DFT results

Compound  Symmetry  System  Functional  Remark  Work function [eV]  measured
CaMn₂Ge₂ (calcium manganese germanide)  I4/mmm, #139  (100) surface plane, slab thickness = 3.9 Å  DFT-LDA  -  3.9  -
WMo₂ intermetallic  -  slab model of the (010) surface, parent-cubic {110} orientation, thickness of about 9 Å, with replacement of the outermost molybdenum by ruthenium  DFT-LDA  -  5.1  -
LaAu intermetallic  Cmcm, #63  (010) surface plane, slab thickness = 17.0 Å  r2SCAN meta-GGA  -  2.7  -
TiNbO₄ (titanium niobium oxide)  Cmmm, #65  (010) surface plane, slab thickness = 13.5 Å  PBE+U  -  4.1  -
Al₂Ru intermetallic  Fm-3m, #225  (110) surface plane, slab thickness = 4.1 Å  DFT (PBEsol)  -  4.3  -
Sn  -  slab model of the (111) surface, approximately 8 Å thick, with Ge on the outermost Sn sites  HSE06 hybrid DFT  doubtful: this k-mesh is coarse for a metal  4.1  -
IrNiCuAl₃ intermetallic  P4mm, #99  (110) surface plane, slab thickness = 4.2 Å  r2SCAN meta-GGA  -  4.8  -
CoCu₂ intermetallic  I4/mmm, #139  (100) surface plane, slab thickness = 4.9 Å  DFT (PBEsol)  -  4.5  -
HfTiN2  P4/nmm  (100) surface, 7.8 Å film  DFT (PBE)  -  3.5  -
ordered W₀.₇₅Mo₀.₂₅Si₂(010) surface  Cmmm, #65  slab thickness = 11.8 Å  DFT (PBE)  -  4.5  -
hexagonal MoP(11-20) surface  -  slab thickness = 6.4 Å  r2SCAN meta-GGA  -  4.6  -
Ta₅NbN₆ (tantalum niobium nitride)  P-62m, #189  (10-10) surface plane, slab thickness = 13.5 Å  DFT (PBEsol)  -  4.7  -
ReSTe  R3m, #160  two-dimensional structure, 3-layer slab  DFT (PBE)  doubtful  4.6  -
Ni₂B (nickel boride)  I4/mcm, #140  (101) surface plane, slab thickness = 4.9 Å  PBE+rVV10L  -  5.0  -
Ag₂CuSn intermetallic  P2₁/m, #11  (010) surface plane, slab thickness = 9.1 Å  r2SCAN meta-GGA  -  4.5  -
FePdNi  Imm2  (010) surface, 8.8 Å film  DFT-LDA  -  5.0  -
CoNiGeSi(110) surface  Pmm2, #25  slab thickness = 6.7 Å  DFT (PBEsol)  -  4.8  -
Co₃Pd intermetallic  Imm2, #44  (100) surface plane, slab thickness = 3.9 Å  DFT-LDA  -  4.6  -
TaNbN  P4/nmm  (100) surface, 7.8 Å film  DFT (PBE)  -  3.6  -
L12 Fe3Ni  Pm-3m  (111) surface, 4.0 Å film  DFT (PBEsol)  -  5.0  -
rock salt ScN(001) surface  -  slab thickness = 17.9 Å  PW91  -  3.3  -
RuIr intermetallic  P4/mmm, #123  (110) surface plane, slab thickness = 5.7 Å  DFT-LDA  -  5.3  -
3R-NbSe₂  -  two-dimensional structure, 2-layer slab  DFT (PBE)  -  5.5  NbSe2 (P63/mmc): work function = 5.9 eV
FeCo2Ni3  P4mm  (110) surface, 3.5 Å film  DFT (PBEsol)  -  4.8  -